Simulation summary

r2SCAN meta-GGA run on Au₄Hf₂ZrSn₄ in Fmm2, indium at the tin position (site 1 of 2), 1 in 12 finished: unit cell dimension a = 9.090 angstrom, unit-cell parameter b = 9.081 angstrom, lattice constant c = 12.88 angstrom, mean dopant-site bond length (CN = 4) = 2.830 angstrom, per-atom volume change ΔV/V0 = 0.254 %
r2SCAN+D3(BJ) run on Ca₂Bi₂Se₅ in P3̄m1, strontium at the calcium position, 1 in 8 finished: unit cell dimension a = 4.175 angstrom, lattice constant c = 16.64 angstrom, mean dopant-site bond length (CN = 6) = 3.029 angstrom, per-atom volume change ΔV/V0 = 0.893 %
r2SCAN meta-GGA run on LaNiAgSi₂ in P4/nmm finished: unit cell dimension a = 4.206 angstrom, lattice constant c = 10.04 angstrom
r2SCAN meta-GGA run on PbSnSeTe in R3̄m, bromine at the tellurium position (next to 6 Sn), 1 in 8 finished: unit cell dimension a = 4.449 angstrom, lattice constant c = 43.37 angstrom, mean dopant-site bond length (CN = 6) = 3.252 angstrom, per-atom volume change ΔV/V0 = 0.278 %
r2SCAN meta-GGA run on Sb5Se8 in F-43m finished: unit cell dimension a = 11.83 angstrom
r2SCAN meta-GGA run on Rb2PbTe2 in Ibam finished: unit cell dimension a = 8.254 angstrom, unit-cell parameter b = 14.90 angstrom, lattice constant c = 7.666 angstrom
DFT (PBEsol) run on Mn2FeGe in P4/mmm, V substituting for Mn, 1 in 16 (remark: doubtful) finished: unit cell dimension a = 3.624 angstrom, lattice constant c = 3.561 angstrom, mean dopant-site bond length (CN = 12) = 2.560 angstrom, per-atom volume change ΔV/V0 = 0.548 %
r2SCAN meta-GGA run on HfCuSn in P6₃mc, zirconium at the hafnium position, 1 in 12 finished: unit cell dimension a = 4.446 angstrom, lattice constant c = 6.444 angstrom, mean dopant-site bond length (CN = 14) = 3.077 angstrom, per-atom volume change ΔV/V0 = 0.201 %
r2SCAN meta-GGA run on In4PAs2Sb in P-4m2, C substituting for P, 1 in 4 finished: unit cell dimension a = 4.301 angstrom, lattice constant c = 12.34 angstrom, mean dopant-site bond length (CN = 4) = 2.245 angstrom, per-atom volume change ΔV/V0 = -2.779 %
r2SCAN meta-GGA run on wolframite-type nickel molybdate in P2/c, beryllium at the nickel position, 1 in 4 (remark: not the ground state) finished: unit cell dimension a = 4.567 angstrom, unit-cell parameter b = 5.729 angstrom, lattice constant c = 4.821 angstrom, mean dopant-site bond length (CN = 6) = 2.030 angstrom, per-atom volume change ΔV/V0 = 0.198 %
r2SCAN meta-GGA run on IrNi2Sb6 in P-31m finished: unit cell dimension a = 6.671 angstrom, lattice constant c = 5.040 angstrom
HSE06 hybrid DFT run on post-perovskite magnesium metasilicate, calcium at the magnesium position, 1 in 12 finished: unit cell dimension a = 2.692 angstrom, unit-cell parameter b = 9.154 angstrom, lattice constant c = 6.664 angstrom, mean dopant-site bond length (CN = 8) = 2.267 angstrom, per-atom volume change ΔV/V0 = 1.517 %
r2SCAN meta-GGA run on MgZn₂N₂ in P3̄m1 finished: unit cell dimension a = 3.309 angstrom, lattice constant c = 5.727 angstrom, density = 5.597 g/cc, avg. NN distance rNN = 2.082 angstrom, minimum distance between any two atoms = 2.019 angstrom
r2SCAN meta-GGA run on Au₂In₂BiSb in P4̄m2 finished: unit cell dimension a = 4.780 angstrom, lattice constant c = 6.770 angstrom
r2SCAN meta-GGA run on Ba₂V₂O₅ in P4/mmm finished: unit cell dimension a = 3.887 angstrom, lattice constant c = 8.124 angstrom
r2SCAN meta-GGA run on AlB4P3As2 in R3m, Sb substituting for P (site 1 of 3), 1 in 12 finished: unit cell dimension a = 3.424 angstrom, lattice constant c = 42.64 angstrom, mean dopant-site bond length (CN = 4) = 2.217 angstrom, per-atom volume change ΔV/V0 = 2.233 %
r2SCAN meta-GGA run on Ba₃SrTa₂O₉ in P3̄m1, zinc at the tantalum position, 1 in 4 finished: unit cell dimension a = 5.932 angstrom, lattice constant c = 7.573 angstrom, mean dopant-site bond length (CN = 6) = 2.031 angstrom, per-atom volume change ΔV/V0 = -0.996 %
DFT (PBEsol) run on MnB₄ (manganese tetraboride), (010) surface slab, about 11 Å thick finished: unit cell dimension a = 2.918 angstrom, unit-cell parameter b = 4.566 angstrom, avg. NN distance rNN = 1.750 angstrom, thickness between the outermost atoms = 10.02 angstrom
r2SCAN meta-GGA run on BaMgZn₂Ga₂ in P3̄m1, lithium at the zinc position, 1 in 18 finished: unit cell dimension a = 4.413 angstrom, lattice constant c = 7.892 angstrom, mean dopant-site bond length (CN = 3) = 2.596 angstrom, per-atom volume change ΔV/V0 = 0.358 %
r2SCAN meta-GGA run on Ba3ScBi2O9 in P-3m1, Sb substituting for Bi, 1 in 4 finished: unit cell dimension a = 5.978 angstrom, lattice constant c = 7.337 angstrom, mean dopant-site bond length (CN = 6) = 2.003 angstrom, per-atom volume change ΔV/V0 = -1.670 %
r2SCAN meta-GGA run on In2Si2O7 in Fd-3m, Ga substituting for In, 1 in 8 finished: unit cell dimension a = 9.415 angstrom, mean dopant-site bond length (CN = 2) = 1.886 angstrom, per-atom volume change ΔV/V0 = -0.853 %
r2SCAN meta-GGA run on Ti₄CO₅ in C2/m finished: unit cell dimension a = 12.64 angstrom, unit-cell parameter b = 2.986 angstrom, lattice constant c = 5.958 angstrom, density = 4.338 g/cc, avg. NN distance rNN = 1.976 angstrom, lattice angle β of the conventional cell = 105.2 °
r2SCAN meta-GGA run on Hf₃Ni₂Si₄ in C2/m, arsenic at the silicon position (3-fold site), 1 in 12 finished: unit cell dimension a = 9.603 angstrom, unit-cell parameter b = 3.915 angstrom, lattice constant c = 7.593 angstrom, mean dopant-site bond length (CN = 3) = 2.400 angstrom, per-atom volume change ΔV/V0 = 0.674 %
r2SCAN meta-GGA run on zinc-blende BeSe in F-43m, I substituting for Se, 1 in 27 finished: unit cell dimension a = 5.182 angstrom, mean dopant-site bond length (CN = 4) = 2.520 angstrom, per-atom volume change ΔV/V0 = 1.095 %
r2SCAN meta-GGA run on wurtzite cadmium selenide in P6₃mc, tellurium at the cadmium position, 1 in 18 finished: unit cell dimension a = 4.338 angstrom, lattice constant c = 7.215 angstrom, mean dopant-site bond length (CN = 4) = 2.966 angstrom, per-atom volume change ΔV/V0 = 1.825 %
r2SCAN meta-GGA run on Cs₂MnCl₆ in Fm3̄m finished: unit cell dimension a = 10.28 angstrom; vs lab value: a = 10.17 Å (K2PtCl6 type, X-ray powder diffraction)
r2SCAN meta-GGA run on Pb₇S₄Se₃ in C2/m finished: unit cell dimension a = 7.421 angstrom, unit-cell parameter b = 4.286 angstrom, lattice constant c = 24.62 angstrom
r2SCAN meta-GGA run on Pt₉ZnSn₂ in P4/mmm finished: unit cell dimension a = 3.982 angstrom, lattice constant c = 11.94 angstrom
r2SCAN meta-GGA run on WC-type ZrSe finished: unit cell dimension a = 3.580 angstrom, lattice constant c = 3.625 angstrom, density = 7.023 g/cc, avg. NN distance rNN = 2.749 angstrom, minimum distance between any two atoms = 2.749 angstrom
r2SCAN meta-GGA run on Hf₆ZnGa₂ in P6̄2m finished: unit cell dimension a = 7.711 angstrom, lattice constant c = 3.422 angstrom
r2SCAN meta-GGA run on BaIrO3 in C2/c finished: unit cell dimension a = 5.742 angstrom, unit-cell parameter b = 9.917 angstrom, lattice constant c = 14.39 angstrom, lattice angle β of the conventional cell = 91.67 °; vs lab value: a = 5.746, b = 9.929, c = 14.343 Å (6-layer polytype, polycrystal, powder X-ray diffraction, on the paper's own axes)
r2SCAN meta-GGA run on Y₃Sc₂InN₆ in C2, strontium at the yttrium position (site 1 of 3), 1 in 9 finished: unit cell dimension a = 5.864 angstrom, unit-cell parameter b = 10.08 angstrom, lattice constant c = 5.821 angstrom, mean dopant-site bond length (CN = 6) = 2.501 angstrom, per-atom volume change ΔV/V0 = 1.325 %